Sn3Si5Ge8 [R3m, #160], neutral vacant Sn site (site 1 of 3), 48-atom cell
functional: r2SCAN meta-GGA
avg. 1NN radial relaxation around the defect (+ outward, − inward): -0.433 Å
maximum change in position of a host atom: 0.544 Å

Ta2MoAlN2 [P4/nmm]
functional: r2SCAN meta-GGA
cell length a: 3.069 Å
unit-cell parameter c: 15.52 Å

Ta4MoVC6 [C2/m]
functional: r2SCAN meta-GGA
ΔH_f: -0.57 eV atom⁻¹

MgPtSn [P-62m, #189], substitutional Al impurity at the Pt site (next to 3 Mg and 6 Sn), 1 in 9
functional: mBEEF
remark: doubtful: it includes the strain energy of another functional's geometry
substitution energy: 2.58 eV

GdLa2O3, film, in (10-10) orientation,, about 9 Å thick (on the ordered crystal's own axes), with Y for the outermost La
functional: HSEsol
calculated electronic band gap: 0.00 eV

NO3Br (bromine nitrate) [P212121, #19], substitutional S impurity at the O site (site 2 of 3), 8.33% S
functional: HSE06+D3
calculated width of the largest electronic gap close to E_F: 3.595 eV
calculated HOMO-LUMO gap: 3.595 eV

ScBr3 (scandium bromide), two-dimensional (2D) nanosheet
functional: r2SCAN meta-GGA
cell length a: 6.743 Å
vertical distance between the top and bottom atoms: 3.052 Å

Ta5Nb3C8 [R-3m, #166], substitutional N impurity at the C site (site 1 of 4), 12.5% N
functional: r2SCAN meta-GGA
cell length a: 3.155 Å
unit-cell parameter c: 61.91 Å
average distance from the dopant site to its 6 nearest neighbors: 2.271 Å
relative change in mean atomic volume: -0.388 %

Ca6Sn2O [Fm-3m, #225], neutral vacant Sn site, 36-atom cell, from the pure elements
functional: r2SCAN meta-GGA
remark: doubtful
ΔE_f: 4.04 eV

CuAsF5 [C2/c, #15]
functional: r²SCAN+D3(BJ)
remark: not the ground state
volume per atom: 13.2 Å^3/atom

AsSeCl, neutral vacant Cl site in a sheet, 36-atom cell
functional: TASK
M_tot per cell: 1 μ_B
max. atomic spin moment m_s: 0.117 μ_B

ScTiPd2 [P4/mmm, #123], neutral vacant Sc site, 32-atom cell, from the pure elements
functional: DFT (PBEsol)
ΔE_f: 1.84 eV

V4CrCo [P4/mmm], (110) surface, 4.1 Å film
functional: DFT (PBEsol)
E_surf: 2.94 J/m²

Ca3SiO [Imma, #74], substitutional Cd impurity at the Ca site (11-fold site), 1 in 18
functional: HSE06 hybrid DFT
calculated width of the largest electronic gap close to E_F: 0.326 eV
calculated HOMO-LUMO gap: 0.326 eV
experiment: undoped Ca3SiO (Imma): band gap 0.87 eV (powder, diffuse reflectance)

TaMo3Se6Te2 [P-6m2, #187], substitutional In impurity at the Mo site (site 2 of 2), 11.1% In
functional: r²SCAN+rVV10
N(E) within ~0.4 eV of E_F: 0.413 states/eV per atom

Cs2GeCl4Br2 [I4/mmm, #139]
functional: AM05
G_Hill: 5.75 GPa
VRH Young's modulus: 14.49 GPa
elastic constant C11: 20.01 GPa
elastic constant C12: 5.21 GPa
elastic constant C13: 6.70 GPa

HgTl, film, in (110) orientation,, about 11 Å thick, with Mg for the outermost Hg
functional: HSE03
calculated electronic band gap: 0.00 eV

ScMo5 [C2/m], (100) surface, 14.3 Å film
functional: DFT (PBEsol)
E_surf: 3.34 J/m²

SrCo2Zn3 [P6/mmm, #191]
functional: r2SCAN meta-GGA
cell length a: 5.461 Å
unit-cell parameter c: 3.860 Å

Cs2AuCuSe2 [C2/m], (010) surface, 10.8 Å film
functional: r2SCAN meta-GGA
valence band maximum below the vacuum level: 1.97 eV

MgAsTe2Br [C2/m]
functional: r2SCAN meta-GGA
average electron effective mass: 0.28 m0

MoFe4 [I4/mmm, #139], (001) surface, 14.5 Å film
functional: PBEsol+SOC
magnetic moment: 1.88 μ_B/atom

Zr2Ru3PdSi3 [Amm2], neutral Ru vacancy (site 2 of 2), 36-atom cell
functional: BEEF-vdW
N(E) within ~0.4 eV of E_F: 0.552 states/eV per atom

GeSi6C [R3m, #160], (11-20) surface, 9.2 Å film
functional: HSE06 hybrid DFT
remark: doubtful
calculated minimum vertical band gap: 0.460 eV